DFT results

When Nb6Fe16Si7 (space group #225) is calculated with PBE, the lattice constant a is 11.22 Å.

When Sb3AsSe3 (space group #160) (ε_[1-100] = -1.2%, uniaxial) is calculated with PBE+D3(BJ), the lattice constant a is 10.21 Å, the lattice constant c is 6.571 Å, the density is 5.653 g/cm³, the mean distance to the nearest neighbour is 2.487 Å, the shortest distance from Se to its first shell of neighbours is 2.406 Å and the longest distance from Se to its first shell of neighbours is 2.593 Å.

When a free-standing 2D crystal of Cr3CoS4Br4 (+1.2% uniaxial strain along the shortest lattice vector) is calculated with PBEsol, the lattice constant a is 4.649 Å, the lattice constant b is 6.881 Å, the mean distance to the nearest neighbour is 2.347 Å, the height between the outermost atoms is 5.550 Å, the shortest distance from Br to its first shell of neighbours is 2.404 Å and the longest distance from Br to its first shell of neighbours is 2.488 Å.

When SrAl2HfO6 (space group #155) (at p = 12 GPa) is calculated with PBEsol, the lattice constant a is 5.173 Å, the lattice constant c is 12.43 Å, the density is 7.198 g/cm³, the mean distance to the nearest neighbour is 1.921 Å and the mean distance from the Hf site to its 3 nearest neighbours is 2.042 Å.

When nickel thiophosphate (NiPS3) (space group #12) is calculated with PBE+D3(BJ), the lattice constant a is 5.748 Å, the lattice constant b is 9.960 Å, the lattice constant c is 6.446 Å, the density is 3.499 g/cm³, the mean distance to the nearest neighbour is 2.112 Å and the β of the conventional cell is 107.1 °. When it is measured, a = 5.812 Å (on the paper's own axes).

When ordered W0.5Mo0.5Ge0.5Si1.5 (space group #6) (biaxially strained by -1% in the (001) plane) is calculated with PBEsol, the lattice constant a is 6.389 Å, the lattice constant b is 3.192 Å, the lattice constant c is 7.946 Å, the density is 8.949 g/cm³, the mean distance to the nearest neighbour is 2.588 Å and the shortest distance from W to its first shell of neighbours is 2.577 Å.

When Mn2PdCo (space group #47) is calculated with LDA (remark: not the ground state; doubtful), the lattice constant a is 2.792 Å and the lattice constant b is 4.071 Å.

We ran r2SCAN on ordered In0.75Ga0.25P (space group #97) (at p = 0.5 GPa) and found that its lattice constant a is 6.868 Å, its lattice constant c is 6.830 Å, its density is 5.547 g/cm³, its mean distance to the nearest neighbour is 2.705 Å and its mean distance from the P site to its 2 nearest neighbours is 2.605 Å.

We ran r2SCAN on α-quartz silicon dioxide (space group #154) (biaxially strained by +1% in the (0001) plane) and found that its lattice constant a is 4.974 Å, its lattice constant c is 5.410 Å, its density is 2.582 g/cm³, its mean distance to the nearest neighbour is 1.613 Å, its shortest distance from O to its first shell of neighbours is 1.613 Å and its longest distance from O to its first shell of neighbours is 1.617 Å. Experimentally, unstrained SiO2 (quartz, P3121) has a density of 2.649 g/cm³ (298 K). Experimentally, unstrained SiO2 (α-quartz, P3121) has a = 4.91, c = 5.371 Å (polycrystal, natural mineral in ore, XRD Rietveld refinement).

When Ba3ZrSn2O9 (space group #123) (ε_[001] = +0.5%, uniaxial) is calculated with PBEsol, the lattice constant a is 4.158 Å, the lattice constant c is 12.47 Å, the density is 6.813 g/cm³, the mean distance to the nearest neighbour is 2.244 Å, the shortest distance from Sn to its first shell of neighbours is 2.065 Å and the longest distance from Sn to its first shell of neighbours is 2.079 Å.

When SrV2As2O10 (space group #43) is calculated with PBE+U, the lattice constant a is 12.14 Å, the lattice constant b is 16.96 Å and the lattice constant c is 7.581 Å.

When ordered Cd0.6Zn0.4Se (space group #160) (biaxially strained by +0.5% in the (11-20) plane) is calculated with r2SCAN, the lattice constant a is 4.204 Å, the lattice constant c is 52.21 Å, the density is 5.407 g/cm³, the mean distance to the nearest neighbour is 2.549 Å, the shortest distance from Se to its first shell of neighbours is 2.450 Å and the longest distance from Se to its first shell of neighbours is 2.656 Å.

We ran PBEsol on Y3In2Al3N8 (space group #8) (biaxially strained by -2.4% in the (001) plane) and found that its lattice constant a is 20.54 Å, its lattice constant b is 3.127 Å, its lattice constant c is 5.721 Å, its density is 6.271 g/cm³, its mean distance to the nearest neighbour is 2.145 Å and its shortest distance from N to its first shell of neighbours is 2.062 Å.

We ran PBEsol on WMo2N3 (space group #187) (ε_[0001] = -2%, uniaxial) and found that its lattice constant a is 2.842 Å, its lattice constant c is 16.70 Å, its density is 11.87 g/cm³, its mean distance to the nearest neighbour is 2.146 Å, its shortest distance from Mo to its first shell of neighbours is 2.140 Å and its longest distance from Mo to its first shell of neighbours is 2.165 Å.

When monoclinic cobalt monogermanide is calculated with PBEsol, the lattice constant a is 11.53 Å, the lattice constant b is 3.722 Å, the lattice constant c is 4.874 Å, the density is 8.475 g/cm³, the mean distance to the nearest neighbour is 2.371 Å and the β of the conventional cell is 99.60 °. In the lab, it shows a = 11.65, b = 3.807, c = 4.945 Å (on the paper's own axes) and a density of 8.24 g/cm³ (Ni3Sn4 type, pycnometric).

When RbKVF5 (space group C2/m) is calculated with PBE+U, the lattice constant a is 13.56 Å, the lattice constant b is 5.955 Å, the lattice constant c is 7.578 Å and the β of the conventional cell is 117.2 °.

We ran PBE on Ca2Hg3Ge (space group R-3m) (+3% uniaxial strain along [11-20]) and found that its lattice constant a is 5.872 Å, its lattice constant c is 15.04 Å, its density is 8.194 g/cm³, its mean distance to the nearest neighbour is 3.095 Å, its shortest distance from Ge to its first shell of neighbours is 3.032 Å and its longest distance from Ge to its first shell of neighbours is 3.039 Å.

When ordered Sc0.4In0.4Al0.2N (space group #44) is calculated with PBE, the lattice constant a is 3.179 Å, the lattice constant b is 4.587 Å, the lattice constant c is 15.92 Å, the density is 5.962 g/cm³, the mean distance to the nearest neighbour is 2.201 Å and the shortest distance from In to its first shell of neighbours is 2.263 Å.

When CuCNS (space group #186) is calculated with PBEsol, the lattice constant a is 3.762 Å, the lattice constant c is 10.86 Å, the density is 3.033 g/cm³ and the mean distance to the nearest neighbour is 1.468 Å. Experiment gives it a = 3.85, c = 10.938 Å. Experiment gives CuCNS (phase not stated) a density of 2.85 g/cm³ (described as amorphous powder).

When NaHgNiF6 (space group #163) is calculated with PBE+U, the lattice constant a is 5.563 Å and the lattice constant c is 9.368 Å.

When CrOsO6 (space group #127) is calculated with r2SCAN, the lattice constant a is 5.091 Å, the lattice constant c is 7.337 Å, the density is 5.907 g/cm³ and the mean distance to the nearest neighbour is 1.829 Å.

When BaGa2H2 (space group #164) is calculated with PBEsol, the lattice constant a is 4.483 Å, the lattice constant c is 4.776 Å and the density is 5.568 g/cm³. When BaGa2H2 (P-3m1) is measured, a = 4.529, c = 4.899 Å.

We ran PBEsol on YInAl2N4 (space group #10) and found that its lattice constant a is 5.343 Å, its lattice constant b is 3.145 Å, its lattice constant c is 5.443 Å, its density is 6.015 g/cm³, its mean distance to the nearest neighbour is 2.137 Å and its β of the conventional cell is 108.7 °.

When Hf3TiO8 (space group Amm2) is calculated with PBE, the lattice constant a is 3.551 Å, the lattice constant b is 7.083 Å, the lattice constant c is 10.49 Å, the density is 8.956 g/cm³ and the mean distance to the nearest neighbour is 2.002 Å.

When Ga6N5P (space group #8) (biaxially strained by +2% in the (001) plane) is calculated with PBE, the lattice constant a is 12.58 Å, the lattice constant b is 3.397 Å, the lattice constant c is 7.840 Å, the density is 5.353 g/cm³, the mean distance to the nearest neighbour is 2.020 Å and the shortest distance from N to its first shell of neighbours is 1.975 Å.

We ran PBEsol on ordered Mo0.5W0.5N (space group #187) (biaxially strained by +1% in the (0001) plane) and found that its lattice constant a is 2.877 Å, its lattice constant c is 11.34 Å, its density is 12.57 g/cm³, its mean distance to the nearest neighbour is 2.162 Å, its shortest distance from W to its first shell of neighbours is 2.149 Å and its longest distance from W to its first shell of neighbours is 2.191 Å.

We ran PBE on Ca3MgF8 (space group Cmmm) (-2% biaxial strain in the (010) plane) and found that its lattice constant a is 7.407 Å, its lattice constant b is 10.90 Å, its lattice constant c is 3.766 Å, its density is 3.238 g/cm³, its mean distance to the nearest neighbour is 2.247 Å and its shortest distance from Mg to its first shell of neighbours is 2.185 Å.

When RbK2GdS3 (space group #198) is calculated with PBE+U, the lattice constant a is 9.450 Å.

We ran PBEsol on Fe3Co2Ni (space group #164) (biaxially strained by +2.25% in the (0001) plane) and found that its lattice constant a is 4.045 Å, its lattice constant c is 4.785 Å, its density is 8.426 g/cm³, its mean distance to the nearest neighbour is 2.390 Å, its shortest distance from Ni to its first shell of neighbours is 2.392 Å and its longest distance from Ni to its first shell of neighbours is 2.475 Å.

We ran PBEsol on CrTiCN (space group #8) (at p = 3 GPa) and found that its lattice constant a is 5.044 Å, its lattice constant b is 2.982 Å, its lattice constant c is 5.025 Å, its density is 5.886 g/cm³, its mean distance to the nearest neighbour is 2.045 Å and its shortest distance from C to its first shell of neighbours is 2.014 Å.

We ran PBE+D3(BJ) on ordered SnS0.5Se1.5 (space group #164) (ε_[1-100] = -1%, uniaxial) and found that its lattice constant a is 3.771 Å, its lattice constant c is 23.90 Å, its density is 5.677 g/cm³, its mean distance to the nearest neighbour is 2.674 Å, its shortest distance from Se to its first shell of neighbours is 2.704 Å and its longest distance from Se to its first shell of neighbours is 2.719 Å.

When InGaAlP3 (space group #8) (71% unlike-species pairs, Cm ordering) is calculated with PBE, the lattice constant a is 13.25 Å, the lattice constant b is 3.989 Å, the lattice constant c is 5.661 Å, the density is 3.738 g/cm³ and the mean distance to the nearest neighbour is 2.409 Å.